Simulation summary

formula; symmetry; case; theory; remark; result; experiment
Mo4Ta; -; (0001)-oriented film, approx. thickness: 14 Å, orientation: {111} (parent cubic basis), substitution: Nb for outermost Mo; DFT-LDA; -; density of states within about 0.2 eV of the Fermi energy 0.653 states/eV per atom; -
rock-salt TiN(001) surface; Fm-3m, No. 225; 14.7 Å thin film; GGA-PBEsol; -; work function φ 2.92 eV; TiN (Fm-3m): work function 3.74 eV
ScLiTe2(11-20) surface; R3m, No. 160; 6.9 Å thin film; HSE; -; calculated band gap 1.96 eV; -
MoO3-II; P21/m; sheet, 2 layers; vdW-DF-cx; -; electron affinity 6.86 eV; MoO3 (Pnma): electron affinity 6.4 eV
SnCuAg2; Pmm2, No. 25; substitutional gallium on the tin site (GaSn) (site 1 of 2), x_Ga = 25%; GGA-PBE; -; "length of lattice vector a 4.646 Å; lattice parameter b 5.953 Å; c-axis lattice parameter 5.047 Å; mean distance between the dopant and its 12 nearest neighbours 2.853 Å; volumetric strain based on volume per atom -2.595 %"; -
Ge6SiC(11-20) surface; P3m1, No. 156; 7.7 Å thin film; GGA-PBE; -; electron affinity 4.35 eV; -
Co5Fe; Cm, No. 8; -; GGA-PBEsol; -; max. atomic spin moment ms 2.394 μB; -
rock-salt SnTe(001) surface; Fm-3m, No. 225; 18.9 Å thin film; r²SCAN; doubtful: it includes the strain energy of another functional's geometry; surface energy σ 0.19 J m-2; -
ordered InP0.5As0.5; I-42d, No. 122; -; GGA-PBE; -; formation energy from the elements -0.24 eV/atom; -
CuCo3; Pm-3m, No. 221; -; MEAM (force field); -; compression modulus 177 GPa; -
ordered Sn0.25Ge0.625Si0.125; Pm, No. 6; -; HSE; doubtful: the step to a band edge, which was taken from another method's bands, may not hold here; calculated band gap 0.00 eV; -
wurtzite MgO; P6_3mc, No. 186; neutral native oxygen interstitial (O_i), 48-atom supercell, O-rich conditions; MACE-MPA-0+D3(BJ) (machine-learned potential); -; E_f 1.03 eV; -
rock-salt ZrC; Fm-3m, No. 225; substitutional hafnium on the zirconium site (HfZr), substituted fraction x = 1/16; revPBE; -; density of states within about 0.4 eV of the Fermi energy 0.155 states/eV per atom; -
SrB6; Pm-3m; -; GGA-PBEsol; -; calculated band gap 0.00 eV; band gap 1.0 eV (cubic hexaboride (CaB6 type), 20 K, ARPES)
Ba2PbTiO6; Fm-3m; neutral Pb-on-Ba antisite, 30-atom cell; GGA-PBE; -; "mean radial displacement of the defect's first coordination shell (positive outward) 0.012 Å; largest displacement magnitude among host-lattice atoms 0.204 Å"; -
Pd3Fe(110) surface; Pmmm, No. 47; 4.5 Å thin film; GGA-PBE; -; surface energy σ 1.40 J m-2; -
PdNiCo4Fe6; I4/mmm, No. 139; -; GGA-PBE; -; magnetic moment 2.02 μB per atom; -
AlScYN3(11-20) surface; P3m1, No. 156; 4.7 Å thin film; GGA-PBE; -; electron affinity 2.74 eV; -
Li3Cl2I(100) surface; I4/mmm, No. 139; 9.7 Å thin film; HSE; doubtful: the cell's symmetry or starting geometry may have kept it from a lower structure; calculated Eg (direct) 3.852 eV; -
WTaGe2Si2(100) surface; C2/m, No. 12; 4.1 Å thin film; MACE-MPA-0 (machine-learned potential); -; surface energy σ 1.48 J m-2; -
Hf5TiCr2N8; I4/mmm; -; vdW-DF2; doubtful: it includes the strain energy of another functional's geometry; formation energy referenced to the P4/mmm phases of Ti3CrN4 and Hf3CrN4 -0.589 meV per atom; -
ordered Sn0.25Si0.75; R3m, No. 160; substitutional aluminum on the tin site (AlSn), substituted fraction x = 1/7; r²SCAN; -; energy of substitution 0.05 eV; -
YNaS2(11-20) surface; R-3m, No. 166; 4.0 Å thin film; HSE06@PBE; -; electron affinity 2.15 eV; -
Co3RuGeSi3; R3, No. 146; substitutional palladium on the ruthenium site (PdRu), substituted fraction x = 1/4; GGA-PBE; -; "length of lattice vector a 6.430 Å; c-axis lattice parameter 8.018 Å; mean distance between the dopant and its 13 nearest neighbours 2.650 Å; volumetric strain based on volume per atom 0.203 %"; -